Simulation summary

Task: estimate the r2SCAN+U result for Ba5 Cu7 K7 O12 [#12].
Answer: compression modulus 48 GPa

Q: What does DFT (r2SCAN) give for the (101̄1) surface plane of LiCaPO₄ (lithium calcium orthophosphate) [#173]?
A: The surface energy σ is 0.85 J m-2.

Task: estimate the DFT-PBEsol result for Cs6 Ge6 Tl6 Zn1 [#148].
Answer: calculated smallest direct gap 0.87 eV and calculated SOC-corrected band gap 0.69 eV

Task: estimate the r2SCAN+U result for VO(PO₄) (oxovanadium(V) phosphate) [#5].
Answer: elastic shear modulus 52 GPa and Young modulus 116 GPa

Q: What does Boltzmann equation in PET-MAD, on a structure that the potential relaxed and DFT didn't give for Al1 Cu1 Ga1 Li1 O4 [#156] (temperature: 300)?
A: The average lattice thermal conductivity at 300 K from the Boltzmann transport equation with a machine-learned potential is 10.45 W/mK, the lattice thermal conductivity along the most conductive direction at 300 K from the Boltzmann transport equation with a machine-learned potential is 13.33 W/mK, the κ_L along the lowest-κ direction at 300 K (MLIP, BTE) is 4.69 W/mK, the ratio of maximum to minimum directional lattice thermal conductivity at 300 K from the Boltzmann transport equation with a machine learning interatomic potential is 2.84, the isotropic average of κ_l at 300 K in the absence of isotopic disorder (MLFF-based Boltzmann transport calculation) is 10.69 W/mK and the MLIP-BTE average phonon linewidth normalized by frequency at 300 K is 2.74 %.

Task: estimate the DFT (r2SCAN) result for Al9 Ga6 Mg3 Sc2 [#166].
Answer: elastic shear modulus 48 GPa and Young modulus 120 GPa

Task: estimate the an optimally tuned hybrid with spin-orbit coupling result for Hf1 Mg1 S3 [#161].
Answer: calculated bandgap 2.93 eV

Task: estimate the hybrid DFT (HSE06) result for Ge1 O8 Ti3 [#21].
Answer: calculated smallest direct gap 4.07 eV, crystal density 4.29 g/cc and E_hull (compound itself excluded from the hull) 27 meV per atom

Task: estimate the DFT (r2SCAN) result for the Al1 In1 O3 (1 0 0) surface [#62].
Answer: ionization energy 7.60 eV

Q: What does r2SCAN+U give for Mo2 O6 Sc1 [#4]?
A: The net spin moment is 0.00 μ_B/atom.

Q: What does r2SCAN+U give for Fe5 Nb1 O10 [#2]?
A: The crystal density is 5.13 g/cc and the E_hull (compound itself excluded from the hull) is 41 meV per atom.

Q: What does DFT (r2SCAN) give for the (110) surface of chalcopyrite ZnSiAs2 [I-42d]?
A: The surface energy σ is 0.77 J m-2.

Q: What does DFT (r2SCAN) give for Be1 Pt1 S2 [#115]?
A: The compression modulus is 116 GPa.

Q: What does DFT-PBEsol give for C3 Mo2 U2 [#12] (wavelength: 633, thickness: 10)?
A: The volume-normalized absorption cross-section of a small spherical particle in water, averaged over λ = 400–700 nm is 11.4 μm² per μm³, the volume-normalized absorption cross-section of a small spherical particle in water, averaged over λ = 700–1350 nm is 4.0 μm² per μm³ and the mean interband contribution to Im ε between 800 and 2500 nm is 51.4.

Task: estimate the r2SCAN+rVV10 result for Ba1 Bi4 K3 O12 [#229].
Answer: smallest unscreened plasma frequency for any polarisation direction 3.16 eV, highest Drude plasma frequency along any direction 3.16 eV, a-axis plasma energy ħω_p 3.16 eV, unscreened plasma frequency along b 3.16 eV, Drude plasma frequency for E ∥ c 3.16 eV and Fermi velocity (RMS average) 11.37 10⁵ m/s

Q: What does DFT (r2SCAN) give for La2 Li1 Lu5 Pd4 [#123]?
A: The E_form is -0.60 eV atom⁻¹.

Task: estimate the r2SCAN+rVV10 result for the Ag2 Ge1 Hg1 Se3 Te1 (0 0 1) surface [#8].
Answer: surface energy σ 0.35 J m-2

Task: estimate the r2SCANh result for Mg2Ti3O8 [P63mc].
Answer: E_form -3.25 eV atom⁻¹

Task: estimate the HSEsol result for Au1 P3 Si2 [#36].
Answer: optical permittivity ε_opt 12.91, min. optical phonon freq. (Γ point) 54 cm-1 and maximum zone-center phonon frequency with LO-TO splitting 562 cm-1

Q: What does hybrid DFT (HSE06) give for Al3O3N [R-3m]?
A: The calculated smallest direct gap is 5.86 eV.

Task: estimate the the Boltzmann equation for a metal (on r2SCAN's electron-phonon coupling, with PBEsol's spin-orbit correction) result for Hf5CuSn3 [P63/mcm] (spin-orbit: if heavy).
Answer: electron-phonon resistivity ρ_e-ph at T = 300 K 161.03 μΩ cm, r2SCAN electron-phonon resistivity at 300 K in the lowest-resistivity direction, including any SOC correction 77.52 μΩ cm, maximum-to-minimum directional resistivity ratio from r2SCAN with any spin-orbit coupling correction 4.50, electron mean free path at 300 K 1.4 nm, electron transport relaxation time τ_tr at 300 K (Drude model, r2SCAN, incl. any SOC correction) 4.9 fs and electrical resistivity of a square nanowire 8 nm wide at 300 K (r2SCAN, with any SOC correction) 83.2 μΩ cm

Experimentally, PdS2 (Pbca) has a formation enthalpy of -81 kJ/mol (298 K, thermochemical tables).
Q: What does DFT (r2SCAN) give for PdS₂ (palladium disulfide) [#58]?
A: The E_form is -0.26 eV atom⁻¹.

Task: estimate the DFT (r2SCAN) result for Ti3O [R-3c].
Answer: elastic shear modulus 68 GPa and Young modulus 179 GPa

Q: What does DFT (r2SCAN) give for N3 Sc1 Zr2 [#71]?
A: The crystal density is 6.31 g/cc, the E_hull (compound itself excluded from the hull) is 2 meV per atom, the cohesion energy is 7.01 eV atom⁻¹ and the DOS(E_F) is 0.26 per eV per atom.

Q: What does DFT (r2SCAN) give for Hg1 Os5 Ti6 [#123]?
A: The r2SCAN resistivity of a square wire of width 8 nm at 300 K is 55.3 μΩ cm.

Task: estimate the r2SCAN+D4 result for Bi1 La1 Te1 [#129].
Answer: net spin moment 0.00 μ_B/atom

Q: What does HSE06 with spin-orbit coupling give for Ga1 Ge1 Se1 [#164]?
A: The offset of the lowest direct bandgap above the fundamental bandgap (HSE06 hybrid functional with spin–orbit interaction) is 0.00 eV and the E_g(HSE06) − E_g(HSE06+SOC) is 0.11 eV.

Q: What does r2SCAN+rVV10 give for the Ge3 Li2 Sr3 (0 2 1) surface [#63] (remark: perhaps lowered by a distortion)?
A: The surface energy σ is 0.79 J m-2.

Q: What does Boltzmann equation in r2SCAN, with Hg's mass set to 112.4 give for HgZnTe2 [R3m] (temperature: 300, mass of: Hg, mass: 112.4)?
A: The relative coherence contribution to the lattice thermal conductivity at 300 K (BTE, r2SCAN, one element's mass changed) is 4.38 %, the r2SCAN BTE 4ph share of heat-carrying phonon scattering at T = 300 K with mass substitution on one element is 30.4 %, the Λ_50 at 300 K (phonon BTE, r2SCAN, mass of one element changed) is 17.6 nm, the a-axis lattice thermal conductivity κ_lat at 300 K with mass substitution on one element (r2SCAN, phonon BTE) is 2.06 W/mK, the r2SCAN lattice thermal conductivity κ_lat in the b direction at 300 K from the Boltzmann transport equation with one element's mass altered is 2.06 W/mK and the lattice thermal conductivity along the c axis at 300 K (BTE, r2SCAN, one element's mass modified) is 1.80 W/mK.

Task: estimate the DFT (r2SCAN) result for the (110) surface of Mg2GaSbN4 [I-42m] (remark: may be polar).
Answer: surface energy σ 2.02 J m-2

Q: What does r2SCAN+rVV10 give for Cd6 Cu3 In3 S14 Sn2 [#1]?
A: The crystal density is 4.79 g/cc, the E_hull (compound itself excluded from the hull) is 37 meV per atom and the cohesion energy is 3.44 eV atom⁻¹.

When PdTe2 (P-3m1) is measured, the volume is 23.90 Å³/atom (113 K, diffraction).
Q: What does DFT (r2SCAN) give for PdTe₂ (palladium ditelluride) [#205]?
A: The average volume per atom is 24.7 Å^3/atom.